Calculated properties

## cubic Hf1 O4 Si1 [F-43m]
DFT (PBEsol) results
volume: 23 A^3/atom
measured: Hf1 O4 Si1 (I41/amd): volume = 10.73 Å³/atom (diffraction)

## cubic Li1 Rh1 Sc2 [Fm-3m]
WC results
volume: 17 A^3/atom

## CaTi2ZrO6 [Fm-3m]
SevenNet-l3i5 (machine-learned potential) results
formation energy per atom: -2.7 eV per atom

## hexagonal C1 Mo2 N2 Nb1 [P-6m2], +0.5% biaxial strain parallel to (11-20)
PET-OMat-S (machine-learned potential) results
strain energy E_s: 1.259 meV/atom
average of the two in-plane principal stresses (tension taken as positive): 3.720 GPa

## V3Se4S2, sheet
DFT (PBE) results
calculated E_g: 0.0 eV

## NaCl-type AgF, uniaxial strain ∥ [001]: -1.2%
revPBE results
average Fermi velocity: 2.168 10⁵ m/s

## 2H-SiC [P6_3mc], uniaxial strain ∥ [1-100]: -3%
DFT (PBE) results
lowest optical-branch frequency at the BZ center (negative for an imaginary mode): 253.7 cm^-1
ε_∞ (isotropic average): 7.056
measured: unstrained SiC (P63mc): electronic permittivity = 6.84 (along c, long-wavelength limit of Cauchy fit to measured indices)

## Sr2ZnWO6 [Fm-3m]
PET-OMat-S+D3(BJ) (machine-learned potential) results
volume: 13 A^3/atom
measured: volume = 12.59 Å³/atom (diffraction)